- C14 Fe2Sc: rVV10 lattice constant a 4.912 Å, lattice constant c 8.066 Å [expt.: a = 4.954, c = 8.104 Å (powder, energy-dispersive XRD at zero pressure)]
- wurtzite SZn (space group P63mc, #186): OFR2 lattice constant a 3.787 Å, lattice constant c 6.214 Å [expt.: a = 3.82, c = 6.25 Å (wurtzite)]
- NiNb2O6 (space group Pbcn): revTPSS lattice constant a 14.063 Å, lattice constant b 5.681 Å, lattice constant c 5.019 Å [expt.: a = 14.032, b = 5.687, c = 5.033 Å (diffraction, on the paper's own axes)]
- P2S8Zn3 (space group P-4n2, #118): SCAN lattice constant a 7.791 Å, lattice constant c 9.085 Å [expt.: a = 7.823, c = 9.053 Å (diffraction)]
- 3R-Cl2Zr: r2SCAN-L lattice constant a 3.399 Å, lattice constant c 20.091 Å [expt.: a = 3.382, c = 19.38 Å (diffraction)]
- Heusler GeMnRh2: MS2 lattice constant a 6.008 Å [expt.: a = 5.993 Å (L21, 298 K)]
- B1 CZr: revTPSS lattice constant a 4.697 Å [expt.: a = 4.696 Å (cubic, 298 K)]
- L12 PdAu3 (space group Pm-3m): BLYP lattice constant a 4.204 Å
- AsBrHg3S4 (space group P63mc, #186): r2SCAN-L lattice constant a 7.548 Å, lattice constant c 9.576 Å [expt.: a = 7.43, c = 9.364 Å (hexagonal)]
- N8Si5Sr2 (space group Pmn21, #31): B3LYP lattice constant a 5.742 Å, lattice constant b 6.861 Å, lattice constant c 9.388 Å
- La10OSe14 (space group I41/acd, #142): HSE06 lattice constant a 15.946 Å, lattice constant c 21.081 Å [expt.: a = 15.92, c = 21.065 Å (293 K, diffraction)]
- β-MgMoO4 (space group C2/m, #12): rev-vdW-DF2 lattice constant a 10.335 Å, lattice constant b 9.330 Å, lattice constant c 7.069 Å, cell angle β 106.91 degrees